According to rVV10, Ge1 Se1 in No. 12 has a bulk modulus B of 32 GPa. Experiment gives Ge1 Se1 (Pnma) a bulk modulus of 37.9 GPa.

According to MS0, a Rh dopant on an In site (Rh_In) in In1 Pd1 in No. 221 (12.5% Rh-doped) has a near-Fermi-level density of states (DOS, window half-width ≈ 0.4 eV) of 0.381 states/eV per atom.